Relaxed structures from a DFT study of Ir on Cu's site in Cu2O (Pn-3m)

They can include metastable forms and reference structures, such as a clean host or a free molecule. Learned potentials proposed many of the starting structures, and made any amorphous part.

A periodic cell (35 Cu, 1 Ir and 18 O atoms, charge +1, net moment 1 μB), relaxed in DD-RSH-CAM:
54
Lattice="0 -4.2466 -8.4931 -8.4931 0 4.2466 -4.2466 8.4931 0" pbc="T T T"
O -3.225 1.135 -7.484
Cu -4.257 2.313 -6.515
Cu -4.237 -2.143 -6.434
Cu -2.18 0.04 -6.423
Cu -6.329 4.248 -6.408
O -5.279 -1.072 -5.377
O -1.118 -1.059 -5.401
O -9.524 3.231 -5.26
O -5.248 3.241 -5.289
Cu -6.29 -2.111 -4.252
Cu -2.128 -2.098 -4.279
Cu -8.465 0.013 -4.251
Cu -4.259 0.019 -4.311
Cu -6.313 2.153 -4.255
Cu -10.748 2.307 -4.264
Ir -8.489 -4.245 -4.248
Cu -8.444 4.29 -4.215
Cu -4.188 4.272 -4.188
O -7.408 1.097 -3.215
O -3.245 1.104 -3.235
O -7.374 5.343 -3.158
O -7.298 -3.139 -3.109
Cu -6.38 -0.006 -2.162
Cu -2.223 -0.012 -2.197
Cu -8.486 -2.129 -2.136
Cu -4.243 -2.123 -2.124
Cu -8.45 2.118 -2.118
Cu -4.283 2.129 -2.13
Cu -10.51 4.26 -2.05
Cu -6.352 4.254 -2.087
Cu -4.246 6.378 -2.113
O -5.359 -1.096 -1.09
O -5.433 7.389 -1.139
O -9.49 3.142 -1.013
O -5.324 3.151 -1.033
Cu -8.545 -0.025 -0.061
Cu -4.287 -0.042 -0.035
Cu -1.982 1.939 0.014
Cu -10.614 2.123 -0.001
Cu -6.419 2.094 0.006
Cu -4.266 4.236 0.002
Cu -10.605 6.346 0.03
Cu -6.442 6.359 0.002
Cu -8.475 4.228 0.062
O -7.485 1.006 1.04
O -3.207 1.016 1.01
O -7.453 5.32 1.125
O -11.616 5.307 1.152
Cu -6.366 4.247 2.121
Cu -6.402 -0.001 2.159
Cu -10.553 4.208 2.174
Cu -8.495 6.391 2.184
Cu -8.474 1.935 2.266
O -9.507 3.114 3.234

A periodic cell (35 Cu, 1 Ir and 18 O atoms, net moment 2 μB), relaxed in DD-RSH-CAM:
54
Lattice="0 -4.2466 -8.4931 -8.4931 0 4.2466 -4.2466 8.4931 0" pbc="T T T"
O -3.21 1.119 -7.469
Cu -4.224 -2.147 -6.424
Cu -2.165 0.044 -6.416
Cu -4.255 2.201 -6.392
Cu -6.306 4.228 -6.398
O -5.274 -1.076 -5.371
O -1.123 -1.047 -5.37
O -9.555 3.23 -5.281
O -5.278 3.212 -5.24
Cu -6.317 -2.11 -4.262
Cu -2.138 -2.095 -4.26
Cu -8.475 -0.009 -4.251
Cu -4.255 0.021 -4.299
Ir -8.489 -4.245 -4.247
Cu -6.342 2.127 -4.234
Cu -10.767 2.32 -4.244
Cu -8.466 4.277 -4.231
Cu -4.19 4.254 -4.197
O -7.425 1.07 -3.203
O -3.225 1.091 -3.208
O -7.4 5.332 -3.167
O -7.328 -3.117 -3.097
Cu -6.369 -0.011 -2.154
Cu -2.184 0 -2.17
Cu -8.491 -2.096 -2.113
Cu -4.243 -2.123 -2.124
Cu -8.473 2.114 -2.131
Cu -4.26 2.133 -2.118
Cu -10.548 4.247 -2.078
Cu -6.364 4.259 -2.094
Cu -4.241 6.345 -2.136
O -5.402 7.367 -1.151
O -5.332 -1.085 -1.081
O -9.508 3.156 -1.04
O -5.308 3.177 -1.045
Cu -8.543 -0.006 -0.052
Cu -4.265 -0.029 -0.018
Cu -1.964 1.929 -0.005
Cu -10.614 2.123 -0.001
Cu -6.39 2.12 -0.015
Cu -8.479 4.226 0.049
Cu -4.257 4.257 0.002
Cu -10.594 6.343 0.011
Cu -6.414 6.358 0.012
O -7.454 1.035 0.991
O -3.175 1.018 1.031
O -11.611 5.295 1.12
O -7.458 5.324 1.12
Cu -6.426 0.02 2.148
Cu -8.478 2.047 2.143
Cu -6.366 4.247 2.121
Cu -10.568 4.204 2.166
Cu -8.507 6.395 2.174
O -9.522 3.13 3.219

A periodic cell (35 Cu, 1 Ir and 18 O atoms, charge -1, net moment 1 μB), relaxed in DD-RSH-CAM with forces of up to 0.10 eV/Å left:
54
Lattice="0 -4.2466 -8.4931 -8.4931 0 4.2466 -4.2466 8.4931 0" pbc="T T T"
O -3.191 1.05 -7.425
Cu -4.245 -2.153 -6.413
Cu -2.148 -0.026 -6.397
Cu -4.235 2.218 -6.42
Cu -6.282 4.241 -6.438
O -5.265 -1.055 -5.364
O -1.087 -1.098 -5.361
O -9.511 3.229 -5.286
O -5.268 3.225 -5.24
Cu -6.321 -2.104 -4.293
Cu -2.128 -2.124 -4.255
Cu -8.483 0.012 -4.278
Cu -4.242 0.031 -4.293
Ir -8.487 -4.244 -4.247
Cu -6.338 2.142 -4.239
Cu -10.683 2.222 -4.235
Cu -8.447 4.271 -4.234
Cu -4.203 4.273 -4.192
O -7.418 1.066 -3.22
O -3.227 1.105 -3.203
O -7.4 5.324 -3.153
O -7.288 -3.126 -3.123
Cu -8.489 -2.143 -2.155
Cu -6.373 -0.012 -2.167
Cu -2.173 0.032 -2.157
Cu -4.243 -2.123 -2.124
Cu -8.471 2.103 -2.139
Cu -4.263 2.144 -2.109
Cu -10.559 4.216 -2.09
Cu -6.36 4.259 -2.082
Cu -4.243 6.392 -2.093
O -5.333 -1.076 -1.095
O -5.441 7.378 -1.122
O -9.508 3.14 -1.045
O -5.316 3.181 -1.029
Cu -8.53 -0.026 -0.056
Cu -4.285 -0.024 -0.015
Cu -2.048 2.027 -0.015
Cu -10.614 2.123 0
Cu -6.395 2.105 -0.009
Cu -8.491 4.215 0.043
Cu -4.25 4.236 0.028
Cu -10.605 6.372 0.007
Cu -6.41 6.352 0.043
O -7.465 1.022 0.992
O -3.219 1.018 1.036
O -11.648 5.347 1.112
O -7.467 5.302 1.111
Cu -6.366 4.247 2.12
Cu -10.586 4.275 2.147
Cu -6.448 0.007 2.188
Cu -8.496 2.03 2.17
Cu -8.486 6.4 2.161
O -9.541 3.199 3.173

A periodic cell (35 Cu, 1 Ir and 18 O atoms, charge -2), relaxed in DD-RSH-CAM:
54
Lattice="0 -4.2466 -8.4931 -8.4931 0 4.2466 -4.2466 8.4931 0" pbc="T T T"
O -3.148 1.021 -7.315
Cu -6.313 0.044 -6.377
Cu -4.24 2.212 -6.379
Cu -6.285 4.258 -6.438
Cu -4.272 -2.083 -6.321
Cu -2.107 -0.055 -6.27
O -9.605 3.02 -5.502
O -1.07 -1.111 -5.183
O -5.295 -0.991 -5.247
O -5.281 3.236 -5.215
Cu -8.61 4.067 -4.418
Cu -6.374 -2.108 -4.256
Cu -10.782 2.183 -4.285
Cu -2.206 -2.201 -4.173
Cu -4.2 0.047 -4.168
Cu -8.488 0.052 -4.227
Cu -6.34 2.141 -4.187
Cu -4.242 4.333 -4.166
O -7.643 5.117 -3.326
O -7.408 -3.146 -3.135
O -7.392 1.041 -3.132
O -3.118 1.071 -3.085
Cu -6.418 4.286 -2.189
Cu -8.466 6.301 -2.153
Cu -8.525 -2.143 -2.059
Cu -6.313 -0.029 -2.087
Cu -8.484 2.107 -2.093
Cu -4.186 2.189 -2.106
Cu -10.615 4.208 -2.116
O -6.19 6.705 -1.868
Cu -4.26 6.658 -1.895
Cu -1.836 0.151 -1.821
O -5.256 3.308 -1.11
O -5.225 -1.084 -1.043
O -9.544 3.174 -1.025
Ir -0.027 -0.019 -0.058
Cu -6.318 2.224 -0.066
Cu -8.495 0.028 0.046
Cu -4.192 0.016 0.015
Cu -2.036 2.087 -0.001
Cu -8.417 4.255 -0.02
Cu -4.209 4.307 0.029
Cu -10.596 6.404 0.021
Cu -10.603 2.134 0.065
Cu -6.053 6.674 0.095
O -7.403 1.18 0.973
O -7.274 5.324 0.958
O -3.218 1.125 1.1
O -11.712 5.45 1.121
Cu -8.412 6.306 1.995
Cu -10.63 4.368 2.135
Cu -6.529 -0.008 2.151
Cu -8.496 2.116 2.177
O -9.56 3.296 3.176

A periodic cell (35 Cu, 1 Ir and 18 O atoms, charge -2, net moment 2 μB), relaxed in DD-RSH-CAM with forces of up to 0.15 eV/Å left:
54
Lattice="0 -4.2466 -8.4931 -8.4931 0 4.2466 -4.2466 8.4931 0" pbc="T T T"
O -3.176 1.007 -7.321
Cu -6.17 4.306 -6.528
Cu -4.226 -2.084 -6.356
Cu -4.217 2.229 -6.412
Cu -2.11 -0.047 -6.279
O -5.281 -0.984 -5.323
O -5.246 3.285 -5.292
O -1.063 -1.106 -5.211
Cu -8.675 4.015 -4.452
Cu -10.862 2.192 -4.288
Ir -8.491 -4.209 -4.232
Cu -6.293 -2.057 -4.222
Cu -4.199 0.035 -4.202
Cu -8.44 0.101 -4.239
Cu -2.115 2.087 -4.162
Cu -6.298 2.176 -4.243
Cu -4.242 4.364 -4.181
Cu -2.173 -2.195 -4.127
O -7.666 5.02 -3.382
O -7.318 1.073 -3.153
O -3.127 1.025 -3.073
O -7.261 -3.059 -3.046
Cu -6.396 4.275 -2.172
Cu -8.429 6.23 -2.193
Cu -6.247 -0.04 -2.112
Cu -8.442 2.079 -2.093
Cu -4.19 2.139 -2.089
Cu -10.532 4.243 -2.05
Cu -8.445 -2.088 -2.044
O -6.49 6.642 -1.888
Cu -4.394 6.688 -1.858
Cu -1.827 0.143 -1.778
O -5.165 -1.127 -1.057
O -5.274 3.227 -1.084
O -9.525 3.1 -1.006
Cu -4.117 -0.012 -0.016
Cu -1.978 2.112 -0.009
Cu -6.328 2.17 -0.002
Cu -8.433 4.225 -0.006
Cu -4.241 4.278 0.026
Cu -10.601 6.386 0.004
Cu -8.525 0.022 0.075
Cu -6.056 6.701 0.102
O -7.321 5.346 0.948
O -3.151 1.121 1.087
O -7.443 1.163 1.059
O -11.776 5.494 1.137
Cu -8.487 6.319 1.965
Cu -6.33 4.315 2.083
Cu -10.677 4.403 2.132
Cu -6.649 -0.021 2.224
Cu -8.522 2.143 2.238
O -9.716 7.262 2.954
O -9.562 3.377 3.182

A periodic cell (35 Cu, 1 Ir and 18 O atoms, charge +1, net moment 3 μB), relaxed in DD-RSH-CAM with forces of up to 0.17 eV/Å left:
54
Lattice="0 -4.2466 -8.4931 -8.4931 0 4.2466 -4.2466 8.4931 0" pbc="T T T"
O -3.234 1.15 -7.496
Cu -4.281 2.305 -6.507
Cu -4.247 -2.142 -6.424
Cu -2.186 0.057 -6.432
Cu -6.352 4.244 -6.391
O -5.291 -1.075 -5.367
O -1.134 -1.036 -5.392
O -9.511 3.225 -5.268
O -5.262 3.228 -5.278
Cu -2.132 -2.081 -4.263
Cu -4.262 0.011 -4.299
Cu -10.74 2.312 -4.279
Ir -8.488 -4.244 -4.248
Cu -6.309 -2.116 -4.243
Cu -8.465 0.003 -4.241
Cu -6.323 2.138 -4.248
Cu -8.444 4.285 -4.213
Cu -4.184 4.258 -4.194
O -7.419 1.09 -3.204
O -3.232 1.094 -3.227
O -7.379 5.344 -3.159
O -7.335 -3.138 -3.092
Cu -6.38 -0.009 -2.157
Cu -2.199 -0.009 -2.191
Cu -8.492 -2.094 -2.111
Cu -4.243 -2.123 -2.124
Cu -8.462 2.125 -2.122
Cu -4.271 2.122 -2.126
Cu -10.534 4.256 -2.057
Cu -6.353 4.257 -2.091
Cu -4.241 6.343 -2.138
O -5.396 7.388 -1.155
O -5.354 -1.096 -1.089
O -9.502 3.152 -1.022
O -5.313 3.158 -1.044
Cu -8.549 -0.01 -0.055
Cu -4.287 -0.038 -0.036
Cu -1.991 1.937 0.03
Cu -10.614 2.123 -0.001
Cu -6.409 2.109 -0.001
Cu -8.472 4.235 0.049
Cu -4.267 4.246 -0.009
Cu -10.601 6.329 0.015
Cu -6.422 6.364 -0.007
O -7.471 1.018 1.028
O -3.219 1.023 1.018
O -11.6 5.283 1.143
O -7.441 5.322 1.116
Cu -6.379 0.004 2.142
Cu -6.366 4.247 2.121
Cu -10.546 4.191 2.182
Cu -8.484 6.389 2.173
Cu -8.45 1.943 2.257
O -9.498 3.099 3.246

A periodic cell (36 Cu and 18 O atoms), relaxed in HSE06:
54
Lattice="0 -4.2466 -8.4931 -8.4931 0 4.2466 -4.2466 8.4931 0" pbc="T T T"
O -3.168 1.045 -7.403
Cu -4.249 -2.126 -6.387
Cu -4.249 2.113 -6.366
Cu -6.385 4.244 -6.389
Cu -2.109 -0.018 -6.342
O -9.606 3.134 -5.378
O -5.312 -1.065 -5.33
O -1.056 -1.078 -5.27
O -5.339 3.172 -5.331
Cu -2.15 -2.158 -4.26
Cu -6.377 -2.117 -4.262
Cu -8.494 -0.016 -4.262
Cu -4.253 -0.005 -4.257
Cu -10.634 2.081 -4.274
Cu -6.387 2.104 -4.266
Cu -2.135 2.109 -4.267
Cu -8.551 4.197 -4.31
Cu -4.265 4.238 -4.278
O -7.438 -3.165 -3.186
O -7.426 1.035 -3.193
O -3.194 1.056 -3.19
O -7.489 5.26 -3.245
Cu -10.63 4.235 -2.152
Cu -6.393 4.247 -2.172
Cu -8.513 6.339 -2.163
Cu -4.237 6.375 -2.152
Cu -8.494 -2.125 -2.103
Cu -6.351 -0.012 -2.134
Cu -2.119 0.008 -2.132
Cu -8.499 2.099 -2.149
Cu -4.247 2.143 -2.148
O -5.285 -1.072 -1.079
O -9.57 3.159 -1.101
O -5.294 3.232 -1.1
O -5.289 7.44 -1.081
Cu -8.478 0.012 0.004
Cu -4.23 -0.001 -0.021
Cu -2.13 2.133 -0.018
Cu -6.35 2.169 -0.036
Cu -8.497 4.227 -0.045
Cu -4.234 4.265 -0.005
Cu -10.605 6.359 -0.026
Cu -6.358 6.372 -0.027
O -7.41 1.109 1.027
O -3.184 1.072 1.043
O -11.686 5.301 1.021
O -7.428 5.29 1.014
Cu -6.386 0 2.068
Cu -8.494 2.148 2.09
Cu -10.629 4.245 2.088
Cu -6.371 4.239 2.09
Cu -8.518 6.33 2.066
O -9.568 3.19 3.159
Cu -8.487 0.014 4.238

A periodic cell (36 Cu and 18 O atoms), relaxed in DD-RSH-CAM with forces of up to 0.10 eV/Å left:
54
Lattice="0 -4.2466 -8.4931 -8.4931 0 4.2466 -4.2466 8.4931 0" pbc="T T T"
O -3.235 1.041 -7.467
Cu -4.276 -2.164 -6.396
Cu -2.165 -0.019 -6.412
Cu -4.286 2.102 -6.395
Cu -6.399 4.214 -6.389
O -1.094 -1.08 -5.36
O -5.339 -1.107 -5.334
O -9.583 3.166 -5.317
O -5.331 3.167 -5.321
Cu -6.403 -2.166 -4.271
Cu -2.138 -2.145 -4.282
Cu -8.527 -0.039 -4.275
Cu -4.277 -0.035 -4.282
Cu -10.655 2.103 -4.272
Cu -6.396 2.095 -4.271
Cu -2.151 2.093 -4.283
Cu -8.508 4.225 -4.261
Cu -4.266 4.23 -4.259
O -7.472 -3.23 -3.218
O -7.459 1.024 -3.219
O -3.216 1.032 -3.223
O -7.43 5.287 -3.211
Cu -8.525 -2.154 -2.162
Cu -6.4 -0.042 -2.16
Cu -2.177 -0.045 -2.153
Cu -8.517 2.087 -2.157
Cu -4.278 2.083 -2.153
Cu -10.646 4.215 -2.155
Cu -6.387 4.204 -2.145
Cu -8.494 6.343 -2.146
Cu -4.296 6.346 -2.13
O -5.336 -1.102 -1.098
O -5.342 3.13 -1.082
O -9.579 3.152 -1.1
O -5.378 7.39 -1.078
Cu -8.53 -0.032 -0.033
Cu -4.281 -0.041 -0.027
Cu -6.406 2.074 -0.018
Cu -2.163 2.08 -0.025
Cu -8.531 4.207 -0.02
Cu -4.29 4.21 -0.026
Cu -10.646 6.341 -0.026
Cu -6.44 6.32 -0.027
Cu -4.302 8.447 -0.024
O -7.472 1.017 1.044
O -3.219 1.018 1.039
O -11.706 5.299 1.056
O -7.482 5.266 1.057
Cu -6.404 -0.033 2.11
Cu -8.536 2.08 2.099
Cu -10.651 4.217 2.105
Cu -6.408 4.203 2.106
Cu -8.533 6.34 2.115
O -9.596 3.145 3.16

A periodic cell (35 Cu, 1 Ir and 18 O atoms, charge +2, net moment 2 μB), relaxed in DD-RSH-CAM with forces of up to 0.13 eV/Å left:
54
Lattice="0 -4.2466 -8.4931 -8.4931 0 4.2466 -4.2466 8.4931 0" pbc="T T T"
O -3.215 1.071 -7.478
Cu -6.239 4.241 -6.471
Cu -4.22 -2.15 -6.424
Cu -2.155 0.001 -6.437
Cu -4.259 2.151 -6.401
O -5.275 -1.065 -5.398
O -1.114 -1.068 -5.371
O -9.586 3.248 -5.254
O -5.283 3.207 -5.299
Cu -6.306 -2.078 -4.276
Cu -4.258 0.02 -4.29
Ir -12.664 4.241 -4.258
Cu -2.104 -2.13 -4.245
Cu -8.479 0.026 -4.244
Cu -2.131 2.138 -4.23
Cu -6.363 2.158 -4.248
Cu -10.783 2.313 -4.207
Cu -4.213 4.242 -4.224
Cu -8.441 4.275 -4.214
O -7.433 1.097 -3.195
O -3.188 1.058 -3.181
O -7.299 -3.088 -3.105
O -7.378 5.327 -3.144
Cu -4.252 6.32 -2.163
Cu -8.504 -2.112 -2.143
Cu -4.228 -2.115 -2.118
Cu -6.378 0.015 -2.147
Cu -2.138 -0.01 -2.137
Cu -8.48 2.133 -2.114
Cu -4.253 2.1 -2.116
Cu -6.334 4.219 -2.106
Cu -10.555 4.255 -2.099
O -5.335 -1.071 -1.086
O -5.364 7.358 -1.137
O -5.314 3.123 -1.038
O -9.532 3.175 -1.043
Cu -8.516 -0.041 -0.055
Cu -4.258 -0.023 -0.03
Cu -6.381 2.048 -0.001
Cu -1.963 1.966 -0.014
Cu -4.255 4.209 -0.017
Cu -10.605 6.358 -0.002
Cu -6.412 6.388 0.016
Cu -8.505 4.258 0.055
O -7.477 1.007 1.045
O -3.155 1.022 1.022
O -11.624 5.286 1.08
O -7.471 5.364 1.117
Cu -8.504 2.096 2.132
Cu -10.588 4.225 2.149
Cu -6.384 4.278 2.123
Cu -8.536 6.412 2.18
Cu -6.547 0.036 2.295
O -9.535 3.178 3.223

A periodic cell (35 Cu, 1 Ir and 18 O atoms, charge -1, atomic moments summing to 1 μB), relaxed in r2SCAN:
54
Lattice="0 -4.2466 -8.4931 -8.4931 0 4.2466 -4.2466 8.4931 0" pbc="T T T"
Ir -4.245 4.246 -8.483
O -3.215 1.062 -7.478
Cu -4.242 2.29 -6.537
Cu -6.185 4.24 -6.538
Cu -4.241 -2.156 -6.417
Cu -6.364 -0.003 -6.369
Cu -2.189 0.032 -6.382
O -5.301 -1.098 -5.364
O -1.148 -1.05 -5.33
O -9.556 3.217 -5.293
O -5.253 3.229 -5.289
Cu -6.353 -2.129 -4.261
Cu -4.265 -0.016 -4.289
Cu -6.318 2.157 -4.263
Cu -10.788 2.306 -4.253
Cu -2.158 -2.117 -4.235
Cu -8.471 0.031 -4.235
Cu -2.123 2.117 -4.242
Cu -8.476 4.23 -4.227
Cu -4.21 4.273 -4.201
O -7.389 1.093 -3.212
O -3.258 1.1 -3.228
O -7.408 5.275 -3.171
O -7.287 -3.078 -3.01
Cu -2.184 0.02 -2.2
Cu -8.512 -2.096 -2.086
Cu -6.378 -0.003 -2.144
Cu -8.431 2.106 -2.102
Cu -4.306 2.122 -2.126
Cu -6.355 4.229 -2.098
Cu -8.482 6.35 -2.138
Cu -4.228 6.345 -2.149
Cu -10.557 4.218 -2.039
O -5.449 7.329 -1.221
O -5.317 -1.075 -1.099
O -9.482 3.135 -1.01
O -5.345 3.142 -1.018
Cu -8.533 -0.031 -0.026
Cu -4.262 -0.014 -0.036
Cu -1.957 1.929 0.017
Cu -6.417 2.092 0.04
Cu -8.444 4.234 0.041
Cu -4.27 4.213 0
Cu -10.58 6.349 -0.011
Cu -6.383 6.37 0.021
O -3.199 1.009 1.04
O -7.497 1.021 1.059
O -11.593 5.296 1.095
O -7.435 5.335 1.121
Cu -10.555 4.217 2.154
Cu -8.505 6.389 2.168
Cu -6.563 0.002 2.298
Cu -8.504 1.956 2.314
O -9.533 3.184 3.251
